First-principles data

GGA-PBEsol gives a neutral Te-on-Sb antisite (site 2 of 2) in a sheet of GST-124 (GeSb<sub>2</sub>Te<sub>4</sub>) (28 atoms per supercell) a theoretical widest gap in the density of states around E<sub>F</sub> of 0.207 eV and a theoretical highest occupied to lowest unoccupied eigenvalue gap of 0.000 eV.

DFT-LDA gives a sheet of alpha-GeSe [Pnma] (1 layer) an EA of 3.56 eV. When GeSe (Pnma) is measured, the electron affinity is 4.27 eV (ionisation energy less the band gap).